First-principles data

monoclinic C<sub>6</sub>Cl<sub>2</sub>N<sub>2</sub>S<sub>4</sub> (P2<sub>1</sub>/c, #14), at p = 2 GPa / r2SCAN+D4 / volume per atom 15.1 A^3/atom [measured: C6Cl2N2S4 (P21/c) at ambient pressure: volume = 16.90 Å³/atom (293 K, diffraction)]
trigonal CsInBiH (P3m1, #156), under biaxial strain of +2% in the (0001) plane, other dimensions fixed / HSE06 / median optical transition energy E<sub>med</sub> 3.069 eV / energy relative to the unstrained structure 4.724 meV/atom / average in-plane normal stress (+ tensile, − compressive) 1.219 GPa
cubic Sc<sub>2</sub>Ni<sub>2</sub>S<sub>7</sub> (Fd-3m, #227) / PET-OMAD-S (machine-learned potential) / G<sub>Hill</sub> 32.62 GPa / VRH-averaged elastic modulus E 88.80 GPa / stiffness matrix element C11 144.0 GPa / stiffness matrix element C12 87.80 GPa / stiffness matrix element C44 36.05 GPa / Poisson's ratio (Voigt–Reuss–Hill average) 0.361
tetragonal Ti<sub>2</sub>Au<sub>2</sub>AlTl (P-4m2, #115) / r²SCAN / Debye temperature from elastic constants 268.7 K
tetragonal Fe<sub>3</sub>Ni (P4/mmm, #123) / r²SCAN / formation enthalpy -0.04 eV/atom
Cs4Au2PAs (Amm2) / TM / hole eff. mass (directional harmonic avg.) 0.873 m₀
CuNCO (Cm), +2.4% uniaxial strain along [010] / r2SCANh / theoretical energy gap 3.49 eV
Cu4Cd2Ge2SeSTe6 (No. 8), (001) plane strained biaxially by +1.5% / PBEsol / theoretical energy gap 0.00 eV
orthorhombic MgB<sub>4</sub> (Pnma, #62) / r²SCAN / volume per atom 8.9 A^3/atom [measured: volume = 9.04 Å³/atom (diffraction)]
triclinic Al<sub>2</sub>PAs (P1, #1) / PBEsol / volume per atom 21.7 A^3/atom
trigonal MnBeSeTe (P3m1, #156) / HSE06 / formation enthalpy -0.66 eV/atom
monoclinic TaNbAsP (Cm, #8) / r²SCAN / volume per atom 16.6 A^3/atom
triclinic ZnAuAg<sub>3</sub> (P1, #1) / PET-MAD-S 1.6 (machine-learned potential) / compression modulus 92 GPa
orthorhombic Cs<sub>4</sub>AuH<sub>3</sub> (Fmmm, #69), atomic ordering with Fmm2 symmetry / PET-OMat-S (machine-learned potential) / S-wave velocity of the polycrystalline material 1.145 km s⁻¹ / Debye temperature from elastic constants 111.8 K
tetragonal Zr<sub>4</sub>Ti<sub>4</sub>Ag<sub>3</sub>Hg (I4mm, #107) / HSE06 / formation enthalpy -0.08 eV/atom
ScCu2GeP (I4mm) / r²SCAN / formation enthalpy -0.48 eV/atom
rhombohedral YBO<sub>3</sub> (R-3c, #167) / HSEsol / theoretical smallest valence-to-conduction band gap at the same k-point 6.957 eV / median optical transition energy E<sub>med</sub> 12.40 eV
cubic MnAuCoGe (F-43m, #216) / HSE06 / lowest optical-branch frequency at the BZ center (negative for an imaginary mode) 124.9 cm⁻¹
tetragonal KLiSn<sub>4</sub>Cl<sub>10</sub> (I422, #97) / PBEsol / m<sub>e</sub>* 0.54 m₀
trigonal Cd<sub>2</sub>Hg<sub>3</sub>ZnS<sub>6</sub> (P3m1, #156) / PET-OMat-S (machine-learned potential) / G<sub>Hill</sub> 17.73 GPa / VRH-averaged elastic modulus E 47.87 GPa / stiffness matrix element C11 74.90 GPa / stiffness matrix element C12 42.39 GPa / stiffness matrix element C13 38.18 GPa / stiffness matrix element C33 92.38 GPa
Cs2BiSbO4 (C2) / MACE-MPA-0+D3(BJ) (machine-learned potential) (remark: doubtful: it relaxed to a cell whose proportions differ from the given one's by over 8%) / lowest optical-branch frequency at the BZ center (negative for an imaginary mode) 53.44 cm⁻¹
tetragonal BaV<sub>2</sub>SnO<sub>6</sub> (P4/mmm, #123) / r²SCAN / formation enthalpy -2.49 eV/atom
tetragonal CsHI<sub>2</sub> (I4/mcm, #140), uniaxial [100] strain of -1.5%, laterally clamped / LDA / hole eff. mass (directional harmonic avg.) 0.766 m₀ / energy relative to the unstrained structure 0.645 meV/atom / σ<sub>uniaxial</sub> (tensile > 0) -0.336 GPa
monoclinic LiNaBi<sub>2</sub>Se<sub>4</sub> (P2/m, #10) / r²SCAN / formation enthalpy -0.83 eV/atom